DFT results

compound & symmetry & system & theory & remark & result & measured \\
\hline
Ga$_3$AlP$_2$Sb$_2$ & No. 24 & - & PBE+D3(BJ) & doubtful: it includes the strain energy of another functional's geometry & total energy with respect to the Pmm2-ordered phase -0.017 meV atom⁻¹ & - \\
ordered CdSe$_{0.5}$S$_{0.5}$ & No. 115 & under uniaxial strain of -1% in the [100] direction & GGA-PBE & - & m$_h$* (harmonic average over directions) 0.220 m₀ & - \\
SiSn & P-3m1 & - & GGA-PBE & - & DOS near E$_F$ (about ±0.2 eV) 0.303 states/eV per atom & - \\
SrPbRu2O6 & Imm2 & - & WC & - & magnetic moment per atom 0.33 μB/atom & - \\
CdCu$_2$O$_3$ & No. 156 & - & PET-OMat-S (machine-learned potential) & - & bulk modulus K 110 GPa & - \\
trigonal Te & P3221 & -1.5% biaxial strain in the (0001) plane & PET-OMat-S+D3(BJ) (machine-learned potential) & - & average volume per atom 32.5 Å^3/atom & unstrained Te (P3221): volume 33.77 Å³/atom (diffraction) \\
ordered In$_{0.5}$Ga$_{0.5}$Bi & No. 123 & (001)-plane biaxial strain: +4.5%, cell clamped out of plane & GGA-PBE & - & DOS near E$_F$ (about ±0.2 eV) 0.598 states/eV per atom; average band velocity magnitude at E$_F$ 8.410 10⁵ m/s; E$_{strained}$ − E$_{unstrained}$ 26.02 meV atom⁻¹; avg. in-plane stress (+ = tension) 2.950 GPa & - \\
Li$_3$CrS$_4$ & No. 215 & - & PET-OMat-S (machine-learned potential) & - & bulk modulus K 12 GPa & - \\
C15 ZrV$_2$ & - & (110)-plane biaxial strain: +1% & SCAN & - & average volume per atom 16.3 Å^3/atom & unstrained ZrV2 (Fd-3m): volume 17.23 Å³/atom (diffraction) \\
PbNi$_3$SnS$_2$ & No. 166 & - & GGA-PBE & - & lowest Γ-point phonon frequency excluding acoustic modes (imaginary reported as negative) 52.90 1/cm & - \\
AgAl$_3$ & No. 221 & - & GGA-PBE & - & DOS near E$_F$ (about ±0.2 eV) 0.348 states/eV per atom; average band velocity magnitude at E$_F$ 12.94 10⁵ m/s; direction-averaged ω$_p$ 10.27 eV; ρ × λ (directional average) 6.700 10⁻¹⁶ Ω m² & - \\
Pb2GaNbO6 & Amm2 & - & r²SCAN & - & lowest Γ-point phonon frequency excluding acoustic modes (imaginary reported as negative) 46.45 1/cm & - \\
ordered Cd$_{0.5}$Hg$_{0.5}$Se & No. 115 & - & r²SCAN & doubtful: the gap is so narrow that the bands may be crossed or inverted & theoretical electronic band gap 0.13 eV & - \\
Pb$_2$HgH$_6$ & No. 139 & - & LDA & - & DOS near E$_F$ (about ±0.2 eV) 0.206 states/eV per atom & - \\
InGaPSb & No. 156 & (0001)-plane biaxial strain: +2.4% & GGA-PBE & - & lattice strain perpendicular to the (0001) planes -0.914 % & - \\
Al$_2$InGaS$_6$ & No. 187 & in the unit cell of Sc$_2$InGaS$_6$ & r²SCAN & - & mean distance to the closest neighbouring atom 2.503 Å; Al-site bond length averaged over the 6 nearest neighbours 2.628 Å & - \\